Simulation summary

According to r²SCAN, SrAl4 [I4/mmm] has a calculated Eg of 0.0 eV.
According to HSE06, CoNdAsO [P4/nmm] (remark: 4f levels left out) has a calculated Eg of 0.0 eV. In experiments on it, the band gap is 0 eV (metallic, no gap).
At the HSE06 level, Tl2SiSeS2 [P-1] shows a calculated Eg of 2.4 eV.
According to r²SCAN, Al7Cu5Sr [Imm2] has a calculated Eg of 0.0 eV.
At the r²SCAN level, Mg2Mn3ScS8 [C2/m] shows a calculated Eg of 0.0 eV.
At the r2SCAN+rVV10 level, Ra2PoSe2 [I4/mmm] shows a calculated Eg of 1.3 eV.
At the HSE06 level, Mn3O2F6 [Pc] shows a calculated Eg of 1.1 eV.
At the r²SCAN level, SnGa3Ir4Sr2 [P-4m2] shows a calculated Eg of 0.0 eV.
At the r²SCAN level, HfTiSi2O8 [I-4m2] shows a calculated Eg of 3.0 eV.
At the HSE06 level, PuTmK2O6 [Fm-3m] (remark: 4f levels left out) shows a calculated Eg of 3.1 eV.
At the HSE06 level, Hg2CeKBr8 [P-1] shows a calculated Eg of 3.1 eV.
At the HSE06 level, CuLi2AsO4 [Pmn21] shows a calculated Eg of 2.5 eV.
At the GW (G0W0@r2SCAN) level, Cs3IO5 [Cmcm] shows a calculated Eg of 5.1 eV.
According to r²SCAN, InSe2 [Cmcm] has a calculated Eg of 0.0 eV.
At the HSE06 level, ReLiF6 [R-3] shows a calculated Eg of 1.9 eV.
According to HSE06, LaScCu2Ge2 [P-3m1] has a calculated Eg of 0.0 eV.
At the HSE06 level, PtCa2O4 [Pbam] shows a calculated Eg of 2.8 eV.
According to HSE06, Sn2CaBa2Sb4 [C2/m] has a calculated Eg of 0.0 eV.
According to HSE06, Mg2Rb3Cl7 [I4/mmm] has a calculated Eg of 6.2 eV.
At the r²SCAN level, Sn3La5N [P63/mcm] shows a calculated Eg of 0.0 eV.
At the r²SCAN level, CsTlS2O8 [R-3] shows a calculated Eg of 3.1 eV.
According to r2SCAN+rVV10, Cs2RbUBr8 [P2/m] has a calculated Eg of 0.5 eV.
At the r2SCAN+rVV10 level, HgCs2Br2F2 [I4/mmm] shows a calculated Eg of 2.5 eV.
At the HSE06 level, Ca2FeAlO5 [Pnma] shows a calculated Eg of 3.6 eV.
According to HSE06, C14H15NO2 [Aea2] has a calculated Eg of 3.4 eV.
According to HSE06, PuLi5O5 [C2/m] has a calculated Eg of 3.1 eV.
At the HSE06 level, Bi2SrBa2 [P-3m1] shows a calculated Eg of 0.5 eV.
At the r²SCAN level, Al3RbP6O20 [C2221] shows a calculated Eg of 6.4 eV.
According to GW (G0W0@r2SCAN), TlBiS2 [R-3m] has a calculated Eg of 0.9 eV. In experiments on it, the band gap is 0.4 eV.
According to HSE06, potassium manganate(V) [P213] has a calculated Eg of 3.7 eV.
At the HSE06 level, SnCo5Li4O12 [C2/m] shows a calculated Eg of 2.8 eV.
According to r2SCAN+rVV10, KNaSe3 [Cmc21] has a calculated Eg of 1.1 eV.